DFT results

Calculations on Rb2LiAlBi2 in Ibam with r2SCAN+rVV10 yield a volume of 33.5 Å³/atom.
Calculations on CaV<sub>2</sub>O<sub>2</sub>F<sub>8</sub> in #12 with r2SCAN+rVV10 yield a volume of 13.5 Å³/atom.
With r²SCAN, we obtain for MoP<sub>4</sub> in #15 a volume of 16.3 Å³/atom.
With r2SCAN+U, we obtain for Fe<sub>2</sub>O(SO<sub>4</sub>)<sub>2</sub> in #12 a volume of 11.9 Å³/atom.
With r2SCAN+U, we obtain for CaZnNiF6 in P42nm a volume of 12.7 Å³/atom.
Calculations on Tl3V5O14 in P31m with r²SCAN yield a volume of 15.4 Å³/atom. Experimentally, it has a volume of 15.29 Å³/atom (296 K, diffraction).
Calculations on NpSe in #225 with r2SCAN+rVV10 yield a volume of 25.4 Å³/atom.
Calculations on Br7ThTl3 in Cm, #8 with r2SCAN+rVV10 yield a volume of 35.7 Å³/atom.
Calculations on AgO5PSn in C2/c, #15 with r²SCAN yield a volume of 12.4 Å³/atom.
With r²SCAN, we obtain for Sc2Zr2N3 in C2/m a volume of 13.5 Å³/atom.
With r2SCAN+rVV10, we obtain for Rb<sub>2</sub>MnP<sub>2</sub>S<sub>6</sub> in #14 a volume of 25.2 Å³/atom. Experiment gives it a volume of 25.81 Å³/atom (293 K, diffraction).
With r²SCAN, we obtain for rhombohedral Ni<sub>3</sub>Se<sub>2</sub> a volume of 14.9 Å³/atom. In experiments on Ni3Se2 (R32), the volume is 15.22 Å³/atom (diffraction).